We ran optB88-vdW on Sn3Se4 (space group Pbam) and found that its D(E) averaged from about 0.4 eV below to about 0.4 eV above EF is 0.158 states/eV per atom.
When RbAsCl3F (space group P1) (-4.5% (001) biaxial strain, out-of-plane dimension fixed) is calculated with DFT-PBEsol, the softest optical mode frequency at q = 0 (negative if unstable) is 58.55 cm^-1, the orientationally averaged electronic relative permittivity εr,∞ is 2.991 and the polarization-averaged long-wavelength refractive index is 1.729.
When Sn3SeTe2 (space group P-3m1) is calculated with DFT-PBEsol (remark: without LO-TO splitting), the highest-frequency Γ mode without LO–TO splitting is 144 cm^-1.
We ran MACE-MPA-0 (machine-learned potential) on W2GeSi3 (space group Cm) and found that its formation energy per atom is -0.25 eV per atom.
We ran BLYP on B2 MnNi (space group Pm-3m) (uniaxial strain ∥ [001]: +3%) and found that its D(E) averaged from about 0.2 eV below to about 0.2 eV above EF is 0.738 states/eV per atom, its average vF is 3.394 10⁵ m/s, its spin polarization near the Fermi level is -62.74 %, its largest local magnetic moment (spin contribution) is 3.542 Bohr magnetons, its strain energy per atom is -0.130 meV per atom and its uniaxial stress σ (positive in tension) is 0.185 GPa.
We ran DFT (r2SCAN) on YBa2AsO6 (space group Fm-3m) and found that its density ρ is 6.446 g/cm3, its ⟨dNN⟩ is 2.108 Å, its cell length a is 8.197 Å and its mean Y-site bond distance (CN = 6) is 2.236 Å.
When Bi2SnSe2Te2 (space group R3m) (+1.6% (0001) biaxial strain) is calculated with optB86b-vdW, the atomic volume is 31.5 Å^3/atom.
When Mg4Rb2KCsAs4 (space group I4mm) is calculated with DFT (r2SCAN), the formation energy per atom is -0.83 eV per atom.
We ran r2SCAN+D4 on AgAsO3 (space group C2/m) and found that its formation energy per atom is -1.02 eV per atom.
We ran DFT (r2SCAN) on AlCo2Si2 (space group P-3m1) and found that its formation energy per atom is -0.47 eV per atom.
We ran SevenNet-0 (machine-learned potential) on AgSbO3 (silver antimonate) (space group C2/m) and found that its atomic volume is 15.0 Å^3/atom. When AgSbO3 (Fd-3m) is measured, the volume is 13.44 Å³/atom (298 K, diffraction).
We ran rMS-RPBEl on Ru2YGeSi (space group I4mm) (+1% (001) biaxial strain) and found that its atomic volume is 17.3 Å^3/atom.
We ran DFT-PBEsol on InGa3P3As (space group Amm2) and found that its theoretical minimum direct band gap is 0.848 eV.
When Rb2TlInO4 (space group P2/m) (+1% biaxial strain in the (010) plane) is calculated with TM, the strain energy per atom is 1.339 meV per atom and the half-trace of the in-plane stress tensor (compression negative) is 1.510 GPa.
When Ag2Ba2SeTeH2 (space group P4mm) is calculated with hybrid DFT (HSE06), the softest optical mode frequency at q = 0 (negative if unstable) is 46.15 cm^-1.
We ran DFT-PBEsol on InCaN (space group P4/nmm) (remark: without LO-TO splitting) and found that its highest-frequency Γ mode without LO–TO splitting is 631 cm^-1.
When IrCu7 (space group P4/mmm) is calculated with PET-OMAD-S (machine-learned potential), the compression modulus is 171 GPa.
We ran PET-MAD-S 1.6 (machine-learned potential) on CdNa2SiS3Te (space group Cm) (remark: without LO-TO splitting) and found that its highest-frequency Γ mode without LO–TO splitting is 532 cm^-1.
We ran hybrid DFT (HSE06) on SiN2 (space group Pa-3) (-1.2% biaxial strain in the (001) plane) and found that its theoretical energy band gap is 6.88 eV.
We ran MACE-MPA-0 (machine-learned potential) on TiHfBS (space group P63mc) and found that its Hill shear modulus is 96.44 GPa, its VRH Young's modulus is 237.4 GPa, its elastic modulus C11 is 263.6 GPa, its elastic modulus C12 is 82.81 GPa, its elastic modulus C13 is 87.35 GPa and its elastic modulus C33 is 280.6 GPa.
We ran DFT (r2SCAN) on Sn2YZn (space group I4/mmm) and found that its in-plane ρ0 × λ (⊥ c) is 12.88 10⁻¹⁶ Ω m² and its ρλ along the c-axis is 16.52 10⁻¹⁶ Ω m².
We ran AFQMC on GaAuS2 (space group R-3m) and found that its atomisation energy per atom is 3.620 eV per atom.
When CsPbI3 (space group Cmcm) is calculated with DFT (r2SCAN), the atomic volume is 47.0 Å^3/atom. Experimentally, CsPbI3 (Pnma) has a volume of 44.51 Å³/atom (295 K, diffraction).
When AgYAs (space group P-6m2) is calculated with WC, the D(E) averaged from about 0.2 eV below to about 0.2 eV above EF is 0.554 states/eV per atom and the average vF is 4.464 10⁵ m/s.
When Sn2GeSi2 (space group R-3m) (-1.6% (0001) biaxial strain) is calculated with hybrid DFT (HSE06), the atomic volume is 25.5 Å^3/atom.
When Zn2Cu2Ca3P4 (space group P-3m1) (uniaxial strain ∥ [0001]: -1.5%) is calculated with MN15, the atomic volume is 18.5 Å^3/atom. As measured, unstrained Zn2Cu2Ca3P4 (P-3m1) has a volume of 18.71 Å³/atom (diffraction).
We ran DFT (r2SCAN) on Zn3AgKO4 (space group Cm) (+1.6% (010) biaxial strain) and found that its atomic volume is 13.7 Å^3/atom.
When AlNiRuNb (space group I-4m2) (under an applied pressure of 6 GPa) is calculated with DFT (r2SCAN), the cell length a is 3.980 Å, the c-axis length is 6.886 Å, the density ρ is 8.516 g/cm3, the ⟨dNN⟩ is 2.631 Å, the shortest bond length from Ni to its first coordination sphere is 2.631 Å and the longest Ni–neighbour distance in the first coordination sphere is 2.814 Å.
When Al5P3BiSb (space group R3m) (+1.8% shear strain between [1-100] and [0001]) is calculated with HISS (remark: doubtful), the theoretical minimum direct band gap is 0.906 eV.
We ran DFT-PBEsol on GaAlAsSb (space group R3m) and found that its softest optical mode frequency at q = 0 (negative if unstable) is 49.46 cm^-1, its average lattice thermal conductivity at 300 K is 22.70 W/m·K, its 300 K lattice thermal conductivity (LTC) transverse to the c axis is 22.67 W/m·K, its c-axis phonon thermal conductivity κph at T = 300 K is 22.78 W/m·K and its average lattice thermal conductivity of the isotopically pure crystal at 300 K is 23.08 W/m·K.
When NbV4B4 (space group I4/m) is calculated with PET-OMat-S (machine-learned potential) (remark: without LO-TO splitting), the highest-frequency Γ mode without LO–TO splitting is 645 cm^-1.
We ran WC on L12 MnNi3 (with the lattice vectors of Ni3Pd) and found that its theoretical energy band gap is 0.00 eV. Experimentally, unstrained MnNi3 (ordered fcc, Pm-3m) has a band gap of 0 eV (metallic, no gap).